Compound	Symmetry	Functional	Result	measured
Ti3MoRu	Cmcm, orthorhombic	r2SCAN meta-GGA	electrons per atom (filled shells, Ti 3d) 2.8; band centre from the Fermi level (filled shells, Ti 3d) -1.61 eV; electrons per atom (filled shells, Mo 4d) 5.6; band centre from the Fermi level (filled shells, Mo 4d) -1.65 eV; electrons per atom (filled shells, Ru 4d) 7.4; band centre from the Fermi level (filled shells, Ru 4d) -2.55 eV	-
Sr3Ca2Ag4	C2/m, monoclinic	r2SCAN meta-GGA	mean Bader basin volume (Sr) 24.8 Å³; mean Bader basin volume (Ca) 19.6 Å³; mean Bader basin volume (Ag) 44.2 Å³	-
V2O5	Fdd2, orthorhombic	HSE06 hybrid DFT	computed least direct gap 4.36 eV; computed band gap with spin-orbit coupling 4.34 eV	V2O5 (Pmmn): smallest direct gap = 2.3 eV (powder, diffuse reflectance), band gap = 2.2 eV (indirect)
Sc5Rh6In	Immm, orthorhombic	r2SCAN meta-GGA	width of hyperbolic range 0.00 eV; mean interband ε2 from 800 to 2500 nm 47	-
CsSiB3O7	Pna2_1, orthorhombic	r2SCAN + spin-orbit coupling	valence spin splitting 0.00 meV; conduction spin splitting 0.00 meV	-
Y6Ir2Te3Se	C2/m	r2SCAN+rVV10	mean interband ε2 from 800 to 2500 nm 18	-
In6I3BrCl2	C2/m, monoclinic	r2SCAN+rVV10	field gradient Vzz (Br) 15.0 ×10²¹ V/m²; field gradient's asymmetry (Br) 0.16; quadrupole coupling size (Br) 112 MHz; highest NQR line (Br) 56.3 MHz; field gradient Vzz (Cl) -2.73 ×10²¹ V/m²; field gradient's asymmetry (Cl) 0.85	-
C6H20N3O8P	P21	r2SCAN+rVV10	hole mass (along b) 33 m_e; hole mass (at 9° from a) 47 m_e	-
CsPb2BiBr8	P2/m, monoclinic	r2SCAN+rVV10	volume 38.3 Å³ per atom	-
Rb3VTe2Se2	Fmm2, orthorhombic	r2SCAN + spin-orbit coupling	valence spin splitting 0.00 meV; valence spin splitting coefficient α 0.09 eV Å; conduction spin splitting 0.00 meV; conduction spin splitting coefficient α 0.06 eV Å	-
BaTi2TeO8	C2/m, monoclinic	r2SCAN meta-GGA	mean Bader charge (Ba) 1.70 e; mean Bader charge (Ti) 2.23 e; mean Bader charge (Te) 3.55 e; mean Bader charge (O) -1.21 e	-
Sr6Y2Ga4O15	C2, monoclinic	r2SCAN meta-GGA	elastic constant (C11) 138 GPa; elastic constant (C12) 47.3 GPa; elastic constant (C13) 79.2 GPa; elastic constant (C22) 150 GPa; elastic constant (C23) 65.0 GPa; elastic constant (C33) 201 GPa	-
Hf3Zr3MnBi2	P-62m, hexagonal	r2SCAN meta-GGA	states at the Fermi level per eV per atom of its element (Hf 5d) 0.52; states at the Fermi level per eV per atom of its element (Zr 4d) 0.60; states at the Fermi level per eV per atom of its element (Mn 3d) 0.40; states at the Fermi level per eV per atom of its element (Bi 6s) 0.003; states at the Fermi level per eV per atom of its element (Bi 6p) 0.048	-
C26H18Cl6N2O2	P-1	r2SCAN+rVV10	mean electron mass 36.00 electron masses	-
Sc5Au4Al	P4/mmm	r2SCAN meta-GGA	interband ε2 (0.5 eV) 77; interband ε2 (0.75 eV) 33; interband ε2 (1 eV) 17; interband ε2 (1.25 eV) 15; interband ε2 (1.5 eV) 14; interband ε2 (2 eV) 10	-
BaZnSi3O8	P-1	HSE06 hybrid DFT	computed least direct gap 6.04 eV; computed band gap with spin-orbit coupling 6.03 eV	-